{"compound": "Pt2TaSSe5", "space_group": "P3m1", "method": "rVV10", "average volume per atom [Å3/atom]": 22.2}
{"compound": "PdAgO2", "space_group": "Pmmm", "system": "+2% biaxial strain in the (001) plane", "method": "MACE-MPA-0 (machine-learned potential)", "average volume per atom [Å3/atom]": 14.3}
{"compound": "Ga3NPSb", "space_group": "P1", "method": "r²SCAN", "average volume per atom [Å3/atom]": 19.1}
{"compound": "CuRbCl2", "space_group": "C2/m", "method": "r²SCAN", "average volume per atom [Å3/atom]": 40.3}
{"compound": "Ca2FeCo3Si2P2", "space_group": "C2", "method": "HSE06", "average volume per atom [Å3/atom]": 14.1}
{"compound": "MgLi2I4", "space_group": "Cmmm", "method": "optB88-vdW", "average volume per atom [Å3/atom]": 30.3}
{"compound": "wurtzite BP", "space_group": "P6_3mc", "system": "uniaxial strain ε = +1.6% along [0001]", "method": "GFN1-xTB (tight binding)", "average volume per atom [Å3/atom]": 12.1, "expt.": "unstrained BP (F-43m): volume = 11.77 Å³/atom (diffraction)"}
{"compound": "Si7C", "space_group": "Pmm2", "system": "uniaxial strain ε = -2.4% along [010]", "method": "PBEsol", "average volume per atom [Å3/atom]": 16.9}
{"compound": "NbZrTa8", "space_group": "P-1", "method": "PBEsol", "average volume per atom [Å3/atom]": 18.0}
{"compound": "Al2YScN4", "space_group": "P2/m", "method": "r²SCAN", "average volume per atom [Å3/atom]": 10.6}
{"compound": "TiPdNiGa", "space_group": "F-43m", "method": "PBEsol", "average volume per atom [Å3/atom]": 13.6}
{"compound": "TaSi", "space_group": "P-6m2", "method": "r2SCAN+D3(BJ)-ATM", "average volume per atom [Å3/atom]": 15.7}
{"compound": "Sc2GeS", "space_group": "R-3m", "method": "HSE06", "average volume per atom [Å3/atom]": 19.4}
{"compound": "Ag3SO4F", "space_group": "P-43m", "system": "at 8 GPa", "method": "HSE06", "average volume per atom [Å3/atom]": 13.0}
{"compound": "Mo2W2Te3S3Se2", "space_group": "Pm", "method": "rVV10", "remark": "doubtful: it relaxed to a cell whose proportions differ from the given one's by over 8%", "average volume per atom [Å3/atom]": 22.3}
{"compound": "CaNi3Al2", "space_group": "P6/mmm", "method": "LDA", "average volume per atom [Å3/atom]": 14.3}
{"compound": "InGa2AlP4", "space_group": "P-4m2", "system": "-0.5% biaxial strain in the (001) plane", "method": "SevenNet-0 (machine-learned potential)", "average volume per atom [Å3/atom]": 22.0}
{"compound": "GaCa2AgTe4", "space_group": "I-42m", "method": "PBEsol", "average volume per atom [Å3/atom]": 36.0}
{"compound": "Au3ZnGa2", "space_group": "P4/mmm", "method": "HSE12s", "average volume per atom [Å3/atom]": 17.0}
{"compound": "Al6As5Sb", "space_group": "C222", "system": "at a pressure of 1 GPa", "method": "r²SCAN", "average volume per atom [Å3/atom]": 23.6}
{"compound": "AuRu2Hf3", "space_group": "P4/mmm", "method": "HSE06", "average volume per atom [Å3/atom]": 17.8}
{"compound": "MoTi5N6", "space_group": "P-3m1", "method": "vdW-DF3-opt1", "average volume per atom [Å3/atom]": 9.5}
{"compound": "C49 HfGe2", "system": "biaxially strained by -1.5% in the (010) plane", "method": "optB88-vdW", "average volume per atom [Å3/atom]": 18.3, "expt.": "unstrained HfGe2 (Cmcm): volume = 18.03 Å³/atom (diffraction)"}
{"compound": "TlIrMnTa", "space_group": "F-43m", "method": "SevenNet-0 (machine-learned potential)", "average volume per atom [Å3/atom]": 16.7}